DFT results

In experiments on Fe3P (I-4), the ordered moment is 1.25 μB (for Fe, neutron diffraction). optB86b-vdW predicts that Fe3P [I-4] has a spin contribution to the Fe magnetic moment of 2.15 μB.

Experiment gives UB2 (P6/mmm) a = 3.136, c = 3.988 Å (AlB2 type). revPBE+D3 predicts that AlB2-type uranium diboride has a lattice parameter along the a axis of 3.031 angstrom and a c lattice constant of 3.977 angstrom.

DFT (PBE) gives langasite-type STGS an electronic dielectric constant of 3.44.

As measured, Ba4Ru3O10 (Cmce) has a = 5.774 Å (single crystal, 300 K, single-crystal X-ray diffraction, on the paper's own axes). BLYP predicts that Ba$_4$Ru$_3$O$_{10}$ [Cmce, orthorhombic] has a lattice parameter along the a axis of 5.906 angstrom, a unit-cell parameter b of 13.472 angstrom and a c lattice constant of 13.475 angstrom.

Experimentally, WO2 (P21/c) has a volume of 11.09 Å³/atom (diffraction). MS2 predicts that monoclinic tungsten dioxide [P2$_1$/c, monoclinic] has an average volume per atom of 11.0 Å³/atom.

When Pd (Fm-3m) is measured, the volume is 14.71 Å³/atom (diffraction). hybrid DFT (HSE06) gives palladium [Fm$\bar{3}$m, cubic] an average volume per atom of 14.9 Å³/atom.

Measurements on Na2MnGe2Se6 (I4/mcm) find a = 7.772, c = 19.077 Å (153 K, diffraction). DFT (r2SCAN) gives Na$_2$MnGe$_2$Se$_6$ [I4/mcm, tetragonal] a lattice parameter along the a axis of 7.872 angstrom and a c lattice constant of 19.110 angstrom.

In experiments on CeO2 (Fm-3m), the static permittivity is 21.2. r2SCANh predicts that fluorite ceria has a static relative permittivity of 27.5.